2H-AgGaO2; GGA-PBE; lattice constant a 3.034 Å; lattice constant c 12.52 Å; density 6.972 g/cm³; mean distance to the nearest neighbour 2.047 Å
Ba2LaNbO6 (C2/m); GGA-PBE; elastic Debye temperature 349.4 K
WMoSe2Te2 (P-6m2), under uniaxial strain of +2.25% in the [1-100] direction, other dimensions fixed; rVV10 (remark: doubtful); hole mass (harmonic mean over directions) 1.021 m_e
cubic LuH2; GGA-PBEsol; lowest optical phonon at the zone centre (negative if imaginary) 998.9 cm⁻¹
PbZrO3 (Pm-3m), at 5 GPa; GGA-PBE; volume 14.4 Å³/atom; vs measured: PbZrO3 (Pbam) at ambient pressure: volume 14.25 Å³/atom (300 K, diffraction)
ZrTiNbN3 (I4mm), under biaxial strain of -1% in the (001) plane; PET-OMat-S (machine-learned potential); volume 10.9 Å³/atom
Cd2SnSe2Te (Imm2); PET-MAD-S 1.6 (machine-learned potential); formation energy -0.49 eV/atom
alpha-NiS, under uniaxial strain of +2% in the [1-100] direction, other dimensions fixed; SevenNet-l3i5 (machine-learned potential); energy relative to the unstrained cell 2.717 meV/atom; uniaxial stress, positive in tension 3.194 GPa
Al4Se3S (P3m1); PBE+D3(BJ); bulk modulus 32 GPa
VSn3S8 (P2/m), uniaxial strain ε = -0.75% along [100]; PBE+D3(BJ); volume 21.0 Å³/atom
Ba2ZrSnO6 (P4/mmm), under biaxial strain of +3.6% in the (110) plane; LAK; mean electron effective mass 0.39 m_e
CoNiSi (F-43m); GGA-PBE; net magnetic moment 0.52 μB/atom